| Crystal | Symmetry | System | Theory | Remark | Result | observed |
|---|---|---|---|---|---|---|
| Mn6In2CN | P4/mmm | - | DFT-PBEsol | - | ΔHf -0.15 eV/atom | - |
| ordered Zr0.5Ti0.5Ge | Amm2 | (001) in-plane biaxial strain of -1% | RPBE | - | electronic density of states near the Fermi level (within about 0.2 eV) 0.384 states/eV per atom | - |
| ordered Ga0.5Al0.5As | P3m1 | (0001) in-plane biaxial strain of +0.75% | DFT-PBEsol | - | a-axis length 4.041 angstrom; cell parameter along the c axis 19.73 angstrom; theoretical density 4.401 g/cm^3; mean nearest-neighbour (NN) spacing 2.471 angstrom; min. As–1NN distance 2.467 angstrom; maximum first-shell As–neighbour separation r_max 2.476 angstrom | - |
| GaAlB2N4 | P3m1 | - | rev-vdW-DF2 | - | electronic density of states near the Fermi level (within about 0.2 eV) 0.170 states/eV per atom | - |
| ordered Sc0.75In0.25N | Pm-3m | - | DFT-HSE06 | - | theoretical Eg 1.31 eV | - |
| PtCu3 | C2/m | +6.75% shear strain between [100] and [010] | DFT-PBE | - | theoretical Eg 0.00 eV | unstrained PtCu3 (disordered fcc (A1), Fm-3m): band gap = 0 eV (metallic, no gap) |
| chalcopyrite CuInSe2 | I-42d | - | SevenNet-l3i5 (machine-learned potential) | - | mean atomic volume 25.4 Å³/atom | volume = 24.30 Å³/atom (293 K, diffraction) |
| LaYSc2O6 | Pm | - | DFT-PBEsol | - | electron band mass 1.07 m₀ | - |
| NaTiAs | P4/nmm | - | DFT-r2SCAN | without LO-TO splitting | highest Γ-point phonon frequency 301 cm^-1 | - |
| ReMoO6 | P4/mmm | uniaxial [100] strain of +2%, laterally clamped | DFT-r2SCAN | - | electronic density of states near the Fermi level (within about 0.2 eV) 0.160 states/eV per atom; energy relative to the unstrained structure 9.941 meV/atom; uniaxial tensile stress (negative in compression) 11.47 GPa | - |
| Nb3V2N5 | Amm2 | (100) in-plane biaxial strain of +1% | PET-OMat-S (machine-learned potential) | - | mean atomic volume 10.3 Å³/atom | - |
| Ga2AlN3 | P3m1 | +2% biaxial strain in the (0001) plane | DFT-PBEsol | - | theoretical lowest direct band-gap energy E_dir 2.061 eV | Ga2AlN3 (alloy, P63mc): band gap = 4.09 eV (film, photoluminescence peak) |